First-principles data

r2SCAN meta-GGA predicts that Na2CdSnS4 (C2) has a volume per atom of 27 A^3/atom.

DFT-LDA gives YbCd6 (I23) an E_f of -0.2 eV per atom.

GGA-PBEsol gives tremolite (Ca₂Mg₅Si₈O₂₂(OH)₂) a cell length a of 9.875 angstrom, a lattice parameter b of 18.044 angstrom, a c of 5.288 angstrom and a lattice parameter β of 104.62 degrees.

revPBE predicts that DyAs (Fm-3m) has an E_f of -1.5 eV per atom. In the lab, DyAs (Fm-3m) shows a formation enthalpy of -78.1 kcal/mol (NaCl structure).

BLYP predicts that θ-copper dialuminide (I4/mcm, No. 140) has a cell length a of 6.128 angstrom and a c of 4.992 angstrom. When CuAl2 (I4/mcm) is measured, a = 6.052, c = 4.878 Å (tetragonal).

optB86b-vdW gives C14 ScFe2 (P63/mmc) a volume per atom of 14 A^3/atom. Measurements on ScFe2 (Fd-3m) find a volume of 14.53 Å³/atom (diffraction).

optB86b-vdW gives TmAu₃ (Pmmn, No. 59) a cell length a of 4.962 angstrom, a lattice parameter b of 6.051 angstrom and a c of 5.087 angstrom. When it is measured, a = 5.068, b = 6.03, c = 4.93 Å (diffraction, on the paper's own axes).

BEEF-vdW gives kyawthuite (bismuth antimonate) a volume per atom of 14 A^3/atom. In the lab, it shows a volume of 12.86 Å³/atom (293 K, diffraction).